DFT results

Cd7ZnTe8 (F-43m)
functional: r2SCAN+rVV10
ρ: 5.76 g cm⁻³
formation energy ΔEcp relative to the most competing phases: 7 meV per atom
E_coh per atom: 2.45 eV per atom

double perovskite IrLa2LiO6
functional: DFT (r2SCAN)
remark: the magnetic order is undecided
magnetization M: 0.2 μB per atom

NiPd2Te2 (Ibam)
functional: r2SCAN+rVV10
elongation of the equilibrium morphology: 1.09
flatness of the minimum-surface-energy crystal shape: 1.83
largest {hkl} Wulff area fraction: 43 %
weighted surface energy of the Wulff shape: 0.682 J m⁻²
formation energy of a 5 nm nanoparticle: -0.203 eV per atom
Wulff shape sphericity Ψ: 0.86

K2Ag2GeS4 (Fddd)
functional: r2SCANh
ΔEf: -0.8 eV per atom

Bi4As2Se3 (P-3m1)
functional: r2SCAN+rVV10
rigidity modulus: 20 GPa
Young modulus: 52 GPa

Al7Pt4Ca3 (C2/m)
functional: DFT (r2SCAN)
ρ: 7.00 g cm⁻³
formation energy ΔEcp relative to the most competing phases: 48 meV per atom
E_coh per atom: 4.79 eV per atom
DOS(EF): 0.36 per eV per atom

La5Ge4 (Pnma)
functional: DFT (r2SCAN)
atomic volume: 29 Å3/atom
lab value: volume = 28.46 Å³/atom (diffraction)

Ba3Bi5 (Cmcm)
functional: r2SCAN+rVV10
weighted surface energy of the Wulff shape: 0.46 J m⁻²
flatness of the minimum-surface-energy crystal shape: 1.03
elongation of the equilibrium morphology: 1.01
Wulff shape sphericity Ψ: 0.95
formation energy of a 5 nm nanoparticle: -0.660 eV per atom

Zr4BN3 (Pm-3m)
functional: DFT (r2SCAN)
magnetization M: 0.0 μB per atom

Mg4ZnSe5 (R3m), (11-20) surface
functional: the study of adsorption in HSE06+D4 (starting from r2SCAN's structures)
E_ads of CO (HSE06+D4): -0.56 eV

CuRuTb (Imma)
functional: r2SCAN+rVV10
remark: 39% if the elements aren't told apart
largest {hkl} Wulff area fraction: 21 %

GaZnAgS3 (Cm)
functional: an optimally tuned hybrid with spin-orbit coupling
theoretical VBM–CBM gap: 2.4 eV

MoVCrO7 (P-1), neutral vanadium-site vacancy (v_V), V-rich
functional: r2SCAN+U
formation enthalpy: 10.6 eV

olivine-type Al2BeO4
functional: HSE06 with spin-orbit coupling where it matters, at 300 K
m*_DOS,e (HSE06): 0.43 m0

In4PbTe7 (Pmn21)
functional: hybrid DFT (HSE06)
theoretical VBM–CBM gap: 2.2 eV

anatase TiO2
functional: r2SCAN+rVV10
ΔEf: -3.4 eV per atom
lab value: formation enthalpy = -3.246 eV/atom (anatase, 298 K)

HgPr2Si2(211) surface (P4/mbm)
functional: DFT (r2SCAN)
surface formation energy: 1.0 J m⁻²

Cu2Mg2Ca (Cmmm)
functional: DFT (r2SCAN)
magnetization M: 0.0 μB per atom

ZrHf5N6 (P63/mmc)
functional: DFT (r2SCAN)
magnetization M: 0.0 μB per atom

Bi2Sb2S3 (R-3m)
functional: r2SCAN+rVV10
rigidity modulus: 20 GPa
Young modulus: 51 GPa

Mg4Bi2O9 (P-3c1), Li-for-Mg substitution (Li_Mg)
functional: r2SCAN, against HSE06's band edges
donor ionization energy: 1.79 eV
deepest defect level measured from the nearest band edge: 1.08 eV
dopant acceptor level above the VBM: 1.08 eV

Be8Sn8SbAs12P3 (C2), (22-1) surface
functional: DFT (r2SCAN)
surface formation energy: 0.8 J m⁻²

SrCoSi (P4/nmm)
functional: DFT (r2SCAN)
magnetization M: 0.0 μB per atom

Y4As3 (I-43d)
functional: r2SCAN+D4
ΔEf: -1.5 eV per atom